Simulation summary

[r2SCAN] ScTaO₄ [Pc, No. 7]: calculated widest gap near the Fermi level = 3.455 eV, calculated gap between filled and empty levels = 3.455 eV
[HSE06@PBE] HfGeO₄ [I4₁/a, No. 88], neutral O vacancy, cell size N_atoms = 24: calculated widest gap near the Fermi level = 4.103 eV, calculated gap between filled and empty levels = 4.103 eV
[PBEsol0] KCrP₂S₇ [C2, No. 5], As incorporated on the S sublattice (site 4 of 4), 14.3% As doping: calculated widest gap near the Fermi level = 2.483 eV, calculated gap between filled and empty levels = 2.483 eV, net spin moment of the cell = 2 μB, largest spin moment on one atom = 3.085 μB
[r2SCAN0] ordered Sn₀.₁₂₅Si₀.₃₇₅Ge₀.₅ [P-43m, No. 215]: calculated widest gap near the Fermi level = 1.577 eV, calculated gap between filled and empty levels = 1.577 eV
[SCAN] ordered W₀.₅Mo₀.₅O₃ [P4mm, No. 99], F incorporated on the O sublattice (next to 1 W), substituted fraction x = 1/24: calculated widest gap near the Fermi level = 0.538 eV, calculated gap between filled and empty levels = 0.000 eV
[HSE06] ZrSiC₂ [R3m, No. 160]: calculated widest gap near the Fermi level = 1.735 eV, calculated gap between filled and empty levels = 1.735 eV
[PBEsol] Al₃SbAs₂ [Imm2, No. 44], S incorporated on the Sb sublattice, substituted fraction x = 1/5: calculated widest gap near the Fermi level = 1.132 eV, calculated gap between filled and empty levels = 0.000 eV
[PBE0] Mg4ZrTiO8 [C2/m]: calculated widest gap near the Fermi level = 5.378 eV, calculated gap between filled and empty levels = 5.378 eV
[HSE06@PBE] ordered In₀.₅Ga₁.₅O₃ [Cm, No. 8], N incorporated on the O sublattice (site 1 of 6), 5.56% N doping: calculated widest gap near the Fermi level = 2.861 eV, calculated gap between filled and empty levels = 2.861 eV, net spin moment of the cell = 1 μB, largest spin moment on one atom = 0.299 μB [measured: In0.5Ga1.5O3 (alloy, monoclinic beta-Ga2O3 type (dominant), C2/m): band gap 4.55 eV (film)]
[r2SCAN] ordered Cd₀.₅Zn₀.₅Te [P3m1, No. 156], neutral Te vacancy (next to 3 Cd and 1 Zn), cell size N_atoms = 36: calculated widest gap near the Fermi level = 1.383 eV, calculated gap between filled and empty levels = 1.383 eV
[LDA] reidite (ZrSiO4) [I41/a], N substituting for O, 12.5% N: calculated widest gap near the Fermi level = 2.731 eV, calculated gap between filled and empty levels = 0.577 eV [measured: undoped ZrSiO4 (I41/amd): band gap 7.1 eV (estimate from synchrotron-excited luminescence spectra)]
[HSE06] InAl₂P₂As [P3m1, No. 156]: calculated widest gap near the Fermi level = 1.429 eV, calculated gap between filled and empty levels = 1.429 eV
[PBE] InAl₂N₃ [P6₃mc, No. 186]: calculated widest gap near the Fermi level = 1.472 eV, calculated gap between filled and empty levels = 1.472 eV
[HSE06+D3(BJ)] α-Si3N4 [P31c], S substituting for N (site 1 of 4), 1 in 16: calculated widest gap near the Fermi level = 4.064 eV, calculated gap between filled and empty levels = 0.603 eV, net spin moment of the cell = 0.997 μB, largest spin moment on one atom = 0.124 μB [measured: undoped Si3N4 (P31c): optical gap 5.6 eV (powder, diffuse reflectance edge)]
[LDA] HfSSe [P3m1, No. 156], Br incorporated on the S sublattice, substituted fraction x = 1/9: calculated widest gap near the Fermi level = 0.504 eV, calculated gap between filled and empty levels = 0.000 eV
[HSEsol] rhombohedral B4C [R-3m], neutral B vacancy (next to 6 B), 60-atom cell: calculated widest gap near the Fermi level = 0.492 eV, calculated gap between filled and empty levels = 0.332 eV, net spin moment of the cell = 0.996 μB, largest spin moment on one atom = 0.117 μB [measured: undoped B4C (R-3m): band gap 2.09 eV (optical measurements)]